| crystal | experimental value | method | average volume per atom [Å^3/atom] |
|---|---|---|---|
| I-aurous bromide | volume 27.85 Å³/atom (diffraction) | r2SCAN+rVV10 | 27.6 |